Computed values

compound & space group & case & method & remark & result & observed \\
\hline
(1 1 1) BiAuPd$_{6}$ surface & #225 & - & RPBE & - & E$_{ad}$ of O using RPBE 1.80 eV; OH adsorption energy (RPBE) 0.92 eV; RPBE-calculated ΔE$_{ads}$(O) − ΔE$_{ads}$(OH) 0.88 eV & - \\
CdI2-type magnesium iodide & - & - & r2SCAN+rVV10 & - & volume per atom 34.3 Å³ per atom & volume 34.18 Å³/atom (150 K, diffraction) \\
TlHfSe2 & R-3m & - & r2SCAN+rVV10 & - & E$_{f}$ -1.12 eV per atom & - \\
(0 1 0) SiBO$_{3}$Cl surface & #9 & - & band alignment in G0W0 (on r2SCAN's bands) & - & IP (G0W0) 10.78 eV; depth of the G0W0 conduction band minimum below the vacuum level at the most stable surface 0.91 eV & - \\
HfPbF$_{8}$ & #12 & - & r2SCAN+rVV10 & - & volume per atom 13.5 Å³ per atom & - \\
+1% strained Rh(111) & - & - & our DFT code (PBE) & - & min. ΔE$_{ex}$ with the 2nd layer 0.00 eV; OH adsorption energy relative to the scaling line -0.03 eV; overpotential η of oxygen reduction 1.34 V & - \\
ThCaN$_{2}$ & #141 & - & HSE & - & computed minimum direct band gap 1.93 eV & - \\
SrIrO3 on AO-ended BaZrO3 at −1.5% strain, with Sr and Ti in its skin & - & - & our DFT code (PBEsol) & - & electron barrier Φ$_{e}$ 1.84 eV; interfacial separation energy 3.41 J m⁻² & - \\
Sc$_{2}$SrSb & #63 & - & r2SCAN+rVV10 & - & E$_{f}$ -0.75 eV per atom & - \\
InP: the InP(110) surface with 2 O and 1 S added, structure a30c05 & - & - & our DFT code (PBEsol) & - & energy relative to the starting structure -3.78 eV & - \\
sodium-doped CuScO$_{2}$ with a dopant concentration of 10^18 cm⁻³, annealed at 400 °C after growth at 1100 °C, an anion share of 1, a copper share of 0.5 and a hydrogen partial pressure of 10^0 bar & - & - & VASP (PBEsol with hybrid band edges) & hydrogen from H2 or its compound with the anion, whichever gives it the lower chemical potential & acceptor level measured from the valence-band edge 0.256 eV & - \\
PaTl$_{3}$S$_{4}$ & #217 & - & HSE & - & computed minimum direct band gap 1.77 eV & - \\
Cd$_{2}$Ti$_{2}$O & #164 & - & r²SCAN & - & magnetic moment per atom 0.00 μB per atom & - \\
H|Si3|Br at −1.9% strain with 5×10¹² electrons per cm² & - & - & our DFT code (LDA, rigid bands) & - & Stark shift of E$_{g}$ -54 meV & - \\
Rh$_{2}$NiSb$_{3}$Te$_{3}$ & #19 & - & r²SCAN & - & E$_{f}$ -0.42 eV per atom & - \\
ordered BaNiGa$_{1.5}$Al$_{0.5}$ & #8 & - & r²SCAN & - & volume per atom 22.1 Å³ per atom & - \\
BeGdB & #187 & - & r²SCAN & - & volume per atom 14.5 Å³ per atom & - \\
TaLi$_{4}$O$_{4}$F & #12 & - & r2SCAN+rVV10 & - & density 5.60 g/cm3; energy above the convex hull of competing phases 24 meV atom⁻¹; cohesive energy 5.53 eV per atom & - \\
Si: the Si(001) surface with 6 O added, structure 4f76a1 & - & - & our DFT code (PBEsol) & - & energy relative to the starting structure -6.91 eV & - \\
W$_{3}$Lu$_{2}$Ba$_{6}$O$_{18}$ & #166 & - & r²SCAN & - & computed band-gap energy 3.08 eV & - \\
Ca in Ga$_{14}$In$_{22}$N$_{36}$ (700 nm thick, doping 2.5E17 cm-3) & - & - & SRH generation in a device model with HSE06 levels and capture coefficients & - & log10 of the dark current per unit area -14.9 A/cm² & - \\
AuYTe$_{2}$ & #156 & - & r²SCAN & - & volume per atom 30.9 Å³ per atom & - \\
GaAs, doped with 10^19.7 cm⁻³ Zn, grown at 1000 °C with anion share 0.65 & - & - & HSE (33% exact exchange) with charged-cell correction & - & acceptor level measured from the valence-band edge 0.0236 eV & - \\
AlNaK$_{4}$O$_{4}$ & #50 & - & r²SCAN & - & density 2.60 g/cm3; energy above the convex hull of competing phases 7 meV atom⁻¹; cohesive energy 3.84 eV per atom & - \\
In$_{3}$La$_{7}$Ba$_{2}$O$_{3}$ & #65 & - & GGA-PBE & - & volume per atom 27.8 Å³ per atom & - \\
strontium hexafluorotitanate (SrTiF$_{6}$) & #148 & - & r²SCAN & - & magnetic moment per atom 0.00 μB per atom & - \\
Zn-ZIF (2-Cl, 4-N, 5-N) & - & - & r2SCAN-D4 & - & bulk modulus K 10.4 GPa; largest cavity diameter (LCD) 10.6 Å & - \\
−1%-strained Ir/Ni$_{2}$/Co$_{2}$/Ir$_{1}$/Au$_{1}$ heterostructure & - & - & spin-polarised PBEsol & - & work function (WF) 5.47 eV; ideal work of separation of the cap layer 5.99 J m⁻² & - \\
Pd$_{2}$Lu$_{2}$Sm & #148 & $\mathrm{H_{i}}$ & r²SCAN & 4f moments left out & binding energy of a single interstitial H atom 1.14 eV; relaxation volume Ω$_{rel}$ of an interstitial hydrogen atom 0.1 Å³; M$_{tot}$(host cell + one H atom) − M$_{tot}$(host cell) 0.00 μ_B & - \\
HfO2: monoclinic HfO2 with 4 O added, structure a5d235 & - & - & r²SCAN & - & energy relative to the starting structure -0.53 eV & - \\
Li$_{3}$SO$_{4}$F & #129 & - & r²SCAN & - & volume per atom 9.6 Å³ per atom & - \\
TlSmSe2 & R-3m & start: r²SCAN & GW (G0W0 from r2SCAN) & 4f levels left out & computed band-gap energy 2.28 eV & - \\